Computed values

With r2SCAN, we obtain for Ca3 Li1 O6 Os1 [R-3c, No. 167] a K0 of 112 GPa.

Calculations on As2 Cd1 Cu1 La1 [P3m1, No. 156] with r²SCAN+rVV10 yield a ρ of 6.76 g/cm³, an energy relative to competing phases of 28 meV atom⁻¹ and an energy of cohesion of 3.96 eV atom⁻¹.

Calculations on Cr3TeI7 [P3m1] with r²SCAN+rVV10 yield a ρ of 5.46 g/cm³, an energy relative to competing phases of 15 meV atom⁻¹ and an energy of cohesion of 2.78 eV atom⁻¹.

With r²SCANh, we obtain for Co1 O32 S8 Te7 [P1, No. 1] a ρ of 3.99 g/cm³ and an energy relative to competing phases of 161 meV atom⁻¹.

Calculations on Gd1 Pd5 [Cmmm, No. 65] with r2SCAN yield a ρ of 11.49 g/cm³, an energy relative to competing phases of 8 meV atom⁻¹, an energy of cohesion of 4.65 eV atom⁻¹ and a DOS(EF) of 0.60 per eV per atom.

Calculations on the (0 1 -1) surface plane of Cu1 O32 Zr15 [P1, No. 1] with r2SCAN (remark: may be polar) yield an E_surf of 1.4 J/m^2.

Calculations on the (1 0 1) surface plane of La1 Mg3 Ru1 [Pnma, No. 62] (slab: large) with RPBE yield an Ead of Cl using RPBE of -2.24 eV, a ΔE_ads(OH) at the RPBE level of -1.55 eV and a ΔE_Cl* − ΔE_OH* from RPBE of -0.69 eV.

Calculations on PbSO₃ (lead(II) sulfite) [Pnma, No. 62] with DD-RSH-CAM with spin-orbit coupling yield a theoretical energy gap of 5.5 eV.

Calculations on Al2 Ca1 Pt2 [I4/mmm, No. 139] with r2SCAN yield an enthalpy of formation of -1.1 eV atom⁻¹.

Calculations on Rb2Zn3S4 [Ibam] with HSE06 yield a theoretical smallest direct gap of 3.82 eV.

With PBE0, we obtain for Cu1 Hf7 O16 Sr1 [P1, No. 1] a theoretical smallest direct gap of 4.68 eV, a ρ of 8.83 g/cm³ and an energy relative to competing phases of 53 meV atom⁻¹.

With r²SCAN+rVV10, we obtain for As2 Cd1 Sn2 [I4₁/amd, No. 141] (elements: metals) a ΔE for the lowest-energy site swap of two unlike atoms of 0.34 eV.

Calculations on Ag1 O1 Pr1 Se1 [P4/nmm, No. 129] with the study of doping limits (r²SCAN, against HSE06's band edges) yield a CBM energy minus n-type Fermi-level pinning energy of 1.08 eV and a p-type doping limit above the VBM of -0.44 eV.

With r²SCAN+rVV10, we obtain for Hf2 O1 Zr2 [P4/mmm, No. 123] a K0 of 141 GPa.

Calculations on Ge2AsTe3 [Immm] with r²SCAN+rVV10 yield a ρ of 6.52 g/cm³, an energy relative to competing phases of 109 meV atom⁻¹, an energy of cohesion of 3.06 eV atom⁻¹ and a DOS(EF) of 0.46 per eV per atom.

Calculations on the (121) surface of Ti2Ga3 [P4/m] with r2SCAN yield a r²SCAN adsorption energy of H of -0.75 eV, a r²SCAN adsorption energy of S of -2.51 eV and an E_ads(H) − E_ads(S) (r2SCAN) of 1.76 eV.

With r2SCAN, we obtain for Rh1 Sb1 Tm1 [Pnma, No. 62] a G of 42 GPa and a Young's modulus E of 113 GPa.

With Boltzmann equation in r²SCAN, we obtain for BaPt4As6 [C2/c] (temperature: 300) a Tr(κL)/3 at 300 K from DFT (r2SCAN) and the Boltzmann transport equation of 9.05 W m⁻¹ K⁻¹, a smallest eigenvalue of the κL tensor at 300 K (r2SCAN-BTE) of 8.33 W m⁻¹ K⁻¹, a max/min LTC anisotropy at 300 K (DFT-r2SCAN + BTE) of 1.17, a r2SCAN Boltzmann-equation mean phonon linewidth relative to frequency at 300 K of 0.45 % and a ratio of coherence conductivity κc to total lattice thermal conductivity κL at 300 K (BTE with the r2SCAN functional) of 1.36 %.

Calculations on Mo1 N2 Y1 [P-1, No. 2] with r2SCAN yield an enthalpy of formation of -1.2 eV atom⁻¹.

Calculations on Bi2 O4 Pd1 [P4/ncc, No. 130] with r2SCAN yield a volume per atom of 16 Å³ per atom. Experiment gives Bi2 O4 Pd1 (P4/ncc) a volume of 15.68 Å³/atom (diffraction).

Calculations on PrMg2Ni8Pd [R-3m] with r2SCAN yield a G of 60 GPa and a Young's modulus E of 156 GPa.

With r²SCAN+U, we obtain for the (1 0 0) surface plane of γ-nickel(II) orthosilicate an adsorption energy for NH₃ bound to a cationic metal or metalloid centre of -1.45 eV.

With r²SCAN+rVV10, we obtain for Ba₃WO₆ (tribarium tungstate) [Fm-3m, No. 225] a volume per atom of 17 Å³ per atom.

Calculations on Cuᵢ in Al4 C4 Si1 [P6₃mc, No. 186] with r²SCAN, against HSE06's band edges yield an EC − ED of 0.27 eV and a deepest defect transition level, from the nearer of the VBM and CBM of 0.27 eV.